{"formula": "fcc Ru", "xc": "PBE", "elastic stiffness coefficient c44 [GPa]": 246.8, "Hill-averaged Poisson ratio": 0.248, "longitudinal sound velocity v_l (polycrystalline) [km s⁻¹]": 6.782, "transverse elastic wave velocity in the polycrystal [km s⁻¹]": 3.927, "Debye temperature derived from elastic moduli [K]": 540.7, "lab value": "Ru (hcp, P63/mmc): Poisson's ratio = 0.25, longitudinal speed of sound = 6530 m/s (293 K), transverse speed of sound = 3740 m/s; Ru (hexagonal, P63/mmc): Debye temperature = 600 K"}
{"formula": "Ba2ZrSnO6", "sg": "P4/mmm", "xc": "rigid-ion Morse (force field)", "elastic stiffness coefficient c44 [GPa]": 89.49}
{"formula": "Ba2Cu3As2O2", "sg": "I4/mmm", "xc": "PET-OMat-S (machine-learned potential)", "elastic stiffness coefficient c44 [GPa]": 44.45, "Hill-averaged Poisson ratio": 0.251, "longitudinal sound velocity v_l (polycrystalline) [km s⁻¹]": 4.233, "transverse elastic wave velocity in the polycrystal [km s⁻¹]": 2.442, "Debye temperature derived from elastic moduli [K]": 303.9}
{"formula": "Ti2W2CoCu3", "sg": "I4mm", "xc": "EAM (force field)", "remark": "doubtful: it relaxed to a cell whose proportions differ from the given one's by over 8%", "elastic stiffness coefficient c44 [GPa]": 93.63}
{"formula": "Ba2RuTiO6", "sg": "P4/mmm", "xc": "SevenNet-l3i5 (machine-learned potential)", "elastic stiffness coefficient c44 [GPa]": 87.54}
{"formula": "ordered Ga0.5Al0.5As0.5Sb0.5", "sg": "P3m1", "xc": "MACE-MPA-0 (machine-learned potential)", "elastic stiffness coefficient c44 [GPa]": 24.31}
{"formula": "Ru3Pt", "sg": "Pm-3m", "xc": "PBE", "elastic stiffness coefficient c44 [GPa]": 224.1, "Hill-averaged Poisson ratio": 0.247, "longitudinal sound velocity v_l (polycrystalline) [km s⁻¹]": 6.134, "transverse elastic wave velocity in the polycrystal [km s⁻¹]": 3.555, "Debye temperature derived from elastic moduli [K]": 484.2}
{"formula": "Ti3NbCo8", "sg": "R3m", "xc": "MACE-MPA-0 (machine-learned potential)", "elastic stiffness coefficient c44 [GPa]": 60.45, "Hill-averaged Poisson ratio": 0.346, "longitudinal sound velocity v_l (polycrystalline) [km s⁻¹]": 6.039, "transverse elastic wave velocity in the polycrystal [km s⁻¹]": 2.929, "Debye temperature derived from elastic moduli [K]": 421.3}
{"formula": "AgCdN", "sg": "P-6m2", "xc": "SevenNet-l3i5 (machine-learned potential)", "elastic stiffness coefficient c44 [GPa]": 11.70}
{"formula": "Sn3CGe2", "sg": "P3m1", "xc": "PBEsol", "elastic stiffness coefficient c44 [GPa]": 31.39}
{"formula": "ZnSe", "sg": "P63mc", "case": "at the lattice parameters of ZnS", "xc": "Stillinger-Weber (force field)", "elastic stiffness coefficient c44 [GPa]": 66.39}
{"formula": "ordered PbS0.2Te0.8", "sg": "I4/mmm", "xc": "GFN1-xTB (tight binding)", "elastic stiffness coefficient c44 [GPa]": 12.61, "Hill-averaged Poisson ratio": 0.299}
{"formula": "SrSnHf2O6", "sg": "P4/mmm", "xc": "MACE-MPA-0 (machine-learned potential)", "elastic stiffness coefficient c44 [GPa]": 48.74, "Hill-averaged Poisson ratio": 0.305, "longitudinal sound velocity v_l (polycrystalline) [km s⁻¹]": 5.885, "transverse elastic wave velocity in the polycrystal [km s⁻¹]": 3.118, "Debye temperature derived from elastic moduli [K]": 428.5}
{"formula": "Sc2BiAlO6", "sg": "R3", "xc": "SevenNet-0 (machine-learned potential)", "elastic stiffness coefficient c44 [GPa]": 61.89}
{"formula": "hexagonal GaN", "xc": "GFN1-xTB (tight binding)", "elastic stiffness coefficient c44 [GPa]": 42.49, "Hill-averaged Poisson ratio": 0.270, "estimated Vickers hardness (empirical correlation) [GPa]": 7.989, "longitudinal sound velocity v_l (polycrystalline) [km s⁻¹]": 5.597, "transverse elastic wave velocity in the polycrystal [km s⁻¹]": 3.140, "Debye temperature derived from elastic moduli [K]": 443.0, "lab value": "C44 = 105 GPa (298 K), Poisson's ratio = 0.23 (biaxial strain, survey of literature data, x-ray lattice strain), nanoindentation hardness = 15.5 GPa (wurtzite, 300 K), longitudinal speed of sound = 7.799 km/s (single crystal, average of measured single-crystal elastic constants), transverse speed of sound = 4.44 km/s (from the single-crystal elastic constants), Debye temperature = 600 K (wurtzite)"}
{"formula": "TaVN2", "sg": "P-6m2", "xc": "PET-OMAD-S (machine-learned potential)", "elastic stiffness coefficient c44 [GPa]": 199.1, "Hill-averaged Poisson ratio": 0.217, "longitudinal sound velocity v_l (polycrystalline) [km s⁻¹]": 7.300, "transverse elastic wave velocity in the polycrystal [km s⁻¹]": 4.390, "Debye temperature derived from elastic moduli [K]": 680.5}
{"formula": "ordered AlP0.5As0.5", "sg": "P-4m2", "xc": "PET-OMAD-S (machine-learned potential)", "elastic stiffness coefficient c44 [GPa]": 50.35, "Hill-averaged Poisson ratio": 0.283, "estimated Vickers hardness (empirical correlation) [GPa]": 5.816, "longitudinal sound velocity v_l (polycrystalline) [km s⁻¹]": 6.444, "transverse elastic wave velocity in the polycrystal [km s⁻¹]": 3.543, "Debye temperature derived from elastic moduli [K]": 422.0}
{"formula": "InGaAsP", "sg": "R3m", "xc": "PET-OMAD-S (machine-learned potential)", "elastic stiffness coefficient c44 [GPa]": 27.52, "Hill-averaged Poisson ratio": 0.292, "estimated Vickers hardness (empirical correlation) [GPa]": 4.590, "longitudinal sound velocity v_l (polycrystalline) [km s⁻¹]": 4.545, "transverse elastic wave velocity in the polycrystal [km s⁻¹]": 2.464, "Debye temperature derived from elastic moduli [K]": 283.5}
{"formula": "Pd", "sg": "Fm-3m", "xc": "PBEsol", "elastic stiffness coefficient c44 [GPa]": 77.78, "lab value": "C44 = 71.7 GPa (at room temperature, on a single crystal)"}
{"formula": "KLuS2", "sg": "R-3m", "xc": "PET-MAD-S 1.6+D3(BJ) (machine-learned potential)", "elastic stiffness coefficient c44 [GPa]": 34.07}
{"formula": "Cu3Au-type Pt3Pb", "xc": "optB88-vdW", "elastic stiffness coefficient c44 [GPa]": 61.19, "Hill-averaged Poisson ratio": 0.381, "longitudinal sound velocity v_l (polycrystalline) [km s⁻¹]": 3.587, "transverse elastic wave velocity in the polycrystal [km s⁻¹]": 1.575, "Debye temperature derived from elastic moduli [K]": 202.5}
{"formula": "ordered Rb0.25Cs0.75Br0.25I0.25Cl0.5", "sg": "P4/mmm", "xc": "PET-OMat-S (machine-learned potential)", "elastic stiffness coefficient c44 [GPa]": 3.43}
{"formula": "SnPtS4", "sg": "P-3m1", "xc": "PET-OMAD-S+D3(BJ) (machine-learned potential)", "remark": "doubtful: it relaxed to a cell whose proportions differ from the given one's by over 8%", "elastic stiffness coefficient c44 [GPa]": 29.17, "Hill-averaged Poisson ratio": 0.274}
{"formula": "TiN", "sg": "Fm-3m", "case": "at the lattice parameters of ZrN", "xc": "PBE", "elastic stiffness coefficient c44 [GPa]": 122.0, "Hill-averaged Poisson ratio": 0.142, "longitudinal sound velocity v_l (polycrystalline) [km s⁻¹]": 6.537, "transverse elastic wave velocity in the polycrystal [km s⁻¹]": 4.223, "Debye temperature derived from elastic moduli [K]": 599.8, "lab value": "unstrained TiN (cubic, Fm-3m): Poisson's ratio = 0.19; unstrained TiN (rock-salt (B1), Fm-3m): Debye temperature = 636 K"}